{"compound": "K2MnFCl4", "space_group": "P4/mmm", "method": "SevenNet-0 (machine-learned potential)", "V/N [Å³ per atom]": 26.4}
{"compound": "LaAlSe2", "space_group": "Cm", "system": "P = 3 GPa", "method": "AM05", "V/N [Å³ per atom]": 23.0}
{"compound": "N", "space_group": "Immm", "system": "P = 4.5 GPa", "method": "vdW-DF-cx", "V/N [Å³ per atom]": 14.4}
{"compound": "Ti4RuPd", "space_group": "P4/mmm", "method": "optPBE-vdW", "V/N [Å³ per atom]": 15.8}
{"compound": "PbS", "space_group": "Amm2", "system": "+1.5% biaxial strain in the (001) plane", "experimental value": "unstrained PbS (Fm-3m): volume 25.91 Å³/atom (150 K, diffraction)", "method": "PET-OMAD-S (machine-learned potential)", "remark": "doubtful: it relaxed to a cell whose proportions differ from the given one's by over 8%", "V/N [Å³ per atom]": 29.3}
{"compound": "IrCoAl2", "space_group": "P4/mmm", "method": "MACE-MPA-0 (machine-learned potential)", "V/N [Å³ per atom]": 12.7}
{"compound": "ordered Zr0.5Ti0.5O2", "space_group": "P-421m", "method": "DFT (PBEsol)", "V/N [Å³ per atom]": 11.5}
{"compound": "K2SrCd2Te4", "space_group": "C2/m", "system": "biaxial ε∥ = -2.4%, (010) plane", "method": "PET-OMat-S (machine-learned potential)", "V/N [Å³ per atom]": 36.4}
{"compound": "YAgSe2", "space_group": "P-421m", "method": "SevenNet-0 (machine-learned potential)", "V/N [Å³ per atom]": 25.2}
{"compound": "NiPtCu12", "space_group": "P-1", "method": "hybrid DFT (HSE06)", "V/N [Å³ per atom]": 12.1}
{"compound": "VWB4", "space_group": "Pmmm", "system": "+2% strain applied along the [100] axis", "method": "DFT (r2SCAN)", "V/N [Å³ per atom]": 8.4}
{"compound": "La4SbP2S", "space_group": "P2/m", "method": "DFT (LDA)", "V/N [Å³ per atom]": 27.5}